{"formula": "wurtzite ZnO", "sg": "P63mc", "case": "-1.5% biaxial strain in the (0001) plane", "xc": "LDA", "volume per atom [Å3/atom]": 11.1, "experiment": "unstrained ZnO (P63mc): volume = 11.80 Å³/atom (diffraction)"}
{"formula": "GaBAs2", "sg": "P-4m2", "xc": "MACE-MPA-0 (machine-learned potential)", "volume per atom [Å3/atom]": 18.5}
{"formula": "MgO", "case": "(110) plane strained biaxially by -1%", "xc": "r2SCAN+rVV10", "volume per atom [Å3/atom]": 9.0, "experiment": "unstrained MgO (Fm-3m): volume = 9.31 Å³/atom (296 K, diffraction)"}
{"formula": "zinc blende CdSe", "xc": "PET-OMat-S (machine-learned potential)", "volume per atom [Å3/atom]": 29.9, "experiment": "CdSe (P63mc): volume = 28.05 Å³/atom (diffraction)"}
{"formula": "Sn₄Sb₃As", "sg": "Pm3̄m", "xc": "PET-OMAD-S (machine-learned potential)", "volume per atom [Å3/atom]": 27.0}
{"formula": "Au₃CsS₂", "sg": "P3̄m1", "xc": "r2SCAN", "volume per atom [Å3/atom]": 30.0, "experiment": "volume = 28.11 Å³/atom (diffraction)"}
{"formula": "3C-SiC", "sg": "F4̄3m", "case": "-2% axial strain in the [110] direction", "xc": "PBEsol", "volume per atom [Å3/atom]": 10.2, "experiment": "unstrained SiC (F-43m): volume = 10.35 Å³/atom (diffraction)"}
{"formula": "ZnCd₂Se₃", "sg": "I4̄m2", "xc": "PBEsol", "volume per atom [Å3/atom]": 26.2}
{"formula": "gamma-TiCu", "sg": "P4/nmm", "case": "at 3 GPa", "xc": "PBE", "volume per atom [Å3/atom]": 14.2, "experiment": "TiCu (P4/nmm) at ambient pressure: volume = 14.22 Å³/atom (diffraction)"}
{"formula": "PtZn", "sg": "Pm3̄m", "xc": "PBE", "volume per atom [Å3/atom]": 14.6, "experiment": "PtZn (P4/mmm): volume = 14.40 Å³/atom (diffraction)"}
{"formula": "CsCl-type PdMg", "xc": "r2SCAN", "volume per atom [Å3/atom]": 15.7, "experiment": "volume = 15.78 Å³/atom (diffraction)"}
{"formula": "rock salt YAs", "sg": "Fm3̄m", "xc": "PBE", "volume per atom [Å3/atom]": 24.8, "experiment": "volume = 24.21 Å³/atom (diffraction)"}
{"formula": "InAlN2", "sg": "P3m1", "case": "-3.6% biaxial strain in the (10-10) plane", "xc": "PBEsol", "volume per atom [Å3/atom]": 12.4}
{"formula": "CuAu-ordered Ga₂PAs", "sg": "P4̄m2", "case": "(001) plane strained biaxially by -3%", "xc": "PBEsol", "volume per atom [Å3/atom]": 20.6}
{"formula": "CdZn2SeTe2", "sg": "I-4m2", "xc": "PET-OMat-S+D3(BJ) (machine-learned potential)", "volume per atom [Å3/atom]": 28.2}
{"formula": "AlBNP", "sg": "P3m1", "case": "+1% axial strain in the [112̄0] direction", "xc": "PET-OMat-S (machine-learned potential)", "volume per atom [Å3/atom]": 11.7}